According to MACE-MPA-0 (machine-learned potential), V2BiLuO8 in #82 has an average volume per atom of 12.5 Å³ per atom.

At the PET-OMat-S (machine-learned potential) level, SrEuO2 in #123 shows an average volume per atom of 17.1 Å³ per atom.

According to SevenNet-0 (machine-learned potential), Pt2GeSi in Pmn21 has an average volume per atom of 16.3 Å³ per atom.

According to Stillinger-Weber (force field), Zn3HgCdS5 in #160 has an average volume per atom of 21.7 Å³ per atom.

According to r2SCAN, Ti2SrBaO6 in #123 has an average volume per atom of 12.4 Å³ per atom.

According to LDA, ordered Si0.875Ge0.125 in #215 has an average volume per atom of 20.2 Å³ per atom.

At the PBEsol level, ordered TiGe0.5Si1.5 in #5 shows an average volume per atom of 14.2 Å³ per atom.

At the vdW-DF-C09 level, ordered Sn0.625Ge0.125Si0.25 in #8 shows an average volume per atom of 30.0 Å³ per atom.

At the PBE+D3(BJ) level, Ca4PSbI2 in #12 shows an average volume per atom of 31.1 Å³ per atom.

According to r2SCAN, Ga3AlCd2S8 in #5 has an average volume per atom of 22.8 Å³ per atom.

At the PBE level, Al8SbAs5Bi2 in #121 shows an average volume per atom of 26.5 Å³ per atom.

According to LDA, ZnSn3O4 in #25 has an average volume per atom of 16.7 Å³ per atom.

At the r2SCAN level, ordered Si0.5Ge0.25Sn0.25 in #160 shows an average volume per atom of 24.2 Å³ per atom.

According to PBE, GaAlIn4P3As3 in #8 has an average volume per atom of 26.0 Å³ per atom.

According to PBEsol, monoclinic ZrO2 in #14 has an average volume per atom of 11.6 Å³ per atom. Measurements on it find a volume of 11.74 Å³/atom (diffraction).

According to SevenNet-l3i5 (machine-learned potential), FeTeS in #31 has an average volume per atom of 17.0 Å³ per atom.

According to PBE, scheelite-type ZnCaF4 has an average volume per atom of 13.4 Å³ per atom. Experimentally, ZnCaF4 (I41/a) has a volume of 13.00 Å³/atom (diffraction).

At the PBEsol level, MoZrN2 in #187 shows an average volume per atom of 10.9 Å³ per atom.

At the PBEsol level, tetragonal TiSrO3 shows an average volume per atom of 11.9 Å³ per atom. When TiSrO3 (I4/mcm) is measured, the volume is 11.84 Å³/atom (diffraction).

At the PET-MAD-S 1.6+D3(BJ) (machine-learned potential) level, ordered SnS0.5Se1.5 in #12 shows an average volume per atom of 25.4 Å³ per atom.

According to LDA, Al2NiCu in #123 has an average volume per atom of 11.8 Å³ per atom.

According to PET-OMat-S (machine-learned potential), Si5C in #44 has an average volume per atom of 16.5 Å³ per atom.

At the PBEsol+D3 level, ordered AlSe0.5S0.5 in #160 shows an average volume per atom of 22.8 Å³ per atom.

At the PET-OMat-S (machine-learned potential) level, CoWSi in #62 shows an average volume per atom of 12.6 Å³ per atom.

At the r2SCAN level, Nb6O3SiC2 in C2 shows an average volume per atom of 12.2 Å³ per atom.

At the PBEsol level, Cs2SnCl2I4 in I4/mmm shows an average volume per atom of 39.8 Å³ per atom.

According to PBEsol, Ag5PS4I2 in #38 has an average volume per atom of 23.0 Å³ per atom.

According to PET-MAD-S 1.6 (machine-learned potential), ordered Sc0.75In0.25N in #166 has an average volume per atom of 11.6 Å³ per atom.

According to PBE, ordered In0.75Ga0.25Te in #97 has an average volume per atom of 32.4 Å³ per atom.

At the PBEsol level, ordered Si0.5Ge2.5N4 in #82 shows an average volume per atom of 11.0 Å³ per atom.

According to PET-OMat-S (machine-learned potential), V2Ti2SiGe3 in #42 has an average volume per atom of 15.1 Å³ per atom.

According to PW91, Ag in Fm-3m has an average volume per atom of 17.8 Å³ per atom. Experiment gives it a volume of 17.06 Å³/atom (diffraction).